Calculated properties

PBEsol predicts that Al3Ga2P3As2 in R3m (+0.5% (0001) biaxial strain) has a lowest q = 0 optical phonon frequency ν_opt (minus sign if imaginary) of 49.44 cm⁻¹.
r²SCAN gives In4BAs2PSb2 in Cm (-2.4% biaxial (001) strain at constant perpendicular cell length) a mean nearest-neighbour (NN) spacing of 2.405 Å, a smallest first-neighbour distance of indium of 2.516 Å and a longest In bond length in the first coordination shell of 2.803 Å.
Experiment gives AgAlS2 (I-42d) a band gap of 3.13 eV (single crystal, room-temperature gap). r2SCANh predicts that the silver aluminum sulfide AgAlS2 in P-4m2 has a calculated E_g (direct) of 2.754 eV.
vdW-DF2 predicts that GaAl3N2As2 in Amm2 has a density of states within about 0.2 eV of the Fermi energy of 0.138 states/eV per atom.
LDA predicts that LiYAuTl in F-43m has an enthalpy of formation of -0.7 eV/atom.
r²SCAN gives intermetallic Zr2VMo in R-3m an elastic stiffness c33 of 176.4 GPa, an elastic stiffness c44 of 45.25 GPa, a largest on-site spin moment of 2.494 Bohr magnetons, a VRH Poisson's ratio of 0.365, a longitudinal acoustic velocity (polycrystalline average) of 5.033 km/s and a speed of sound (shear waves, polycrystal) of 2.323 km/s.
SevenNet-l3i5 (machine-learned potential) predicts that HfSc3Sb2C2 in P3m1 has an enthalpy of formation of -0.8 eV/atom.
PBEsol gives Zn4HgSeTe4 in Cm (+1.5% (001) biaxial strain) (remark: without LO-TO splitting) a highest optical phonon frequency at Γ of 204 cm⁻¹.
Measurements on CeO2 (Fm-3m) find a volume of 13.18 Å³/atom (298 K, diffraction). PBEsol gives ceria (CeO2) a volume of 13 Å^3/atom.
LDA gives Pb4MgSSe4 in R3m a hole effective mass (harmonic mean over directions) of 0.587 m0.
rev-vdW-DF2 predicts that AgCu2AsTe4 in I-42m has a density of states within about 0.2 eV of the Fermi energy of 0.413 states/eV per atom.
r²SCAN predicts that Ga2AlBP4 in Amm2 (-1.5% uniaxial strain along [010]) has a longest Ga bond length in the first coordination shell of 2.386 Å and a mean transverse normal strain of 0.348 %.
In the lab, unstrained NbS2 (P63/mmc) shows a band gap of 0 eV (a metal, no gap). r2SCAN+rVV10 predicts that 2H-NbS2 (+1.2% (0001) biaxial strain) has a calculated band gap of 0.0 eV.
WC predicts that the rhodium nickel phosphide RhNiP in F-43m has a lowest q = 0 optical phonon frequency ν_opt (minus sign if imaginary) of 246.6 cm⁻¹.
rev-vdW-DF2 gives intermetallic Ca2PdIn in P4/mmm a density of states within about 0.2 eV of the Fermi energy of 0.483 states/eV per atom.
HSE12 gives the yttrium indium bismuth oxide Y6InBiO2 in Fm-3m a volume of 22 Å^3/atom.